Q: What does DFT-PBE give for wurtzite CdTe (P63mc)?
A: The atomic volume is 35.9 A^3/atom.
Measurements on CdTe (F-43m) find a volume of 34.01 Å³/atom (diffraction).

Task: estimate the DFT-PBEsol result for Al2GaN4Sc (P4mm).
Answer: atomic volume 9.4 A^3/atom

Q: What does DFT-r2SCAN give for PtRu3 (Pmmm)?
A: The atomic volume is 13.9 A^3/atom.

Task: estimate the DFT-r2SCAN result for N2ScZr (P4/mmm) (1/1 superlattice).
Answer: atomic volume 11.7 A^3/atom

Q: What does DFT-PBE give for B3 BeTe?
A: The atomic volume is 22.7 A^3/atom.

Q: What does DFT-r2SCAN give for AlMoTaW (F-43m)?
A: The atomic volume is 16.0 A^3/atom.

Task: estimate the PET-MAD-S 1.6 (machine-learned potential) result for BAl2P2As (P3m1).
Answer: atomic volume 18.3 A^3/atom

Q: What does DFT-PBEsol give for AsB2N (P-4m2)?
A: The atomic volume is 9.5 A^3/atom.

Task: estimate the EAM (force field) result for hcp Mg (P6_3/mmc) (+3% (10-10) biaxial strain).
Answer: atomic volume 23.8 A^3/atom
Experiment gives unstrained Mg (P63/mmc) a volume of 23.79 Å³/atom (diffraction).

Q: What does CHGNet 0.3.0 (machine-learned potential) give for wurtzite BP?
A: The atomic volume is 11.7 A^3/atom.
Measurements on BP (F-43m) find a volume of 11.68 Å³/atom (diffraction).

Task: estimate the GFN1-xTB (tight binding) result for hcp Ag (P6_3/mmc) (+0.5% (0001) biaxial strain).
Answer: atomic volume 19.0 A^3/atom
Experimentally, unstrained Ag (P63/mmc) has a volume of 17.81 Å³/atom (diffraction).

Q: What does DFT-r2SCAN give for fcc Ir (Fm-3m) (-1.5% (001) biaxial strain)?
A: The atomic volume is 13.9 A^3/atom.
Experimentally, unstrained Ir (Fm-3m) has a volume of 14.15 Å³/atom (diffraction).

Task: estimate the rSCAN result for CdO2Zn (P3m1).
Answer: atomic volume 13.8 A^3/atom

Q: What does DFT (LDA) give for Ir2ZnZr (Fm-3m)?
A: The atomic volume is 15.0 A^3/atom.

Q: What does optB88-vdW give for Br3IRb4 (Pm-3m)?
A: The atomic volume is 43.3 A^3/atom.

Q: What does DFT-PBEsol give for AlB2-type TiB2 (P6/mmm)?
A: The atomic volume is 8.4 A^3/atom.
Measurements on it find a volume of 8.55 Å³/atom (diffraction).

Q: What does SCAN give for zinc-blende AlAs (F-43m)?
A: The atomic volume is 22.8 A^3/atom.
In the lab, AlAs (F-43m) shows a volume of 22.67 Å³/atom (diffraction).

Q: What does DFT-PBE give for ZrTi3N4 (Pm-3m)?
A: The atomic volume is 10.4 A^3/atom.

Task: estimate the DFT-PBEsol result for half-Heusler GePdTi (at 20 GPa).
Answer: atomic volume 15.3 A^3/atom
Measurements on GePdTi (P-62m) at ambient pressure find a volume of 15.52 Å³/atom (293 K, diffraction).

Task: estimate the DFT (LDA) result for AlAu2Hf (Fm-3m).
Answer: atomic volume 16.9 A^3/atom

Q: What does PET-MAD-S 1.6 (machine-learned potential) give for NaCl-type CdS?
A: The atomic volume is 20.2 A^3/atom.
In experiments on CdS (F-43m), the volume is 24.81 Å³/atom (diffraction).

Q: What does DFT-PBEsol give for Na (Im-3m) (+1% (110) biaxial strain) (remark: doubtful)?
A: The atomic volume is 36.6 A^3/atom.
Experimentally, unstrained Na (Im-3m) has a volume of 39.49 Å³/atom (293 K, diffraction).

Q: What does DFT-r2SCAN give for H4K3Na (Pm-3m)?
A: The atomic volume is 20.4 A^3/atom.

Task: estimate the DFT-PBEsol result for kotulskite (PdTe).
Answer: atomic volume 21.0 A^3/atom
Experiment gives it a volume of 21.17 Å³/atom (diffraction).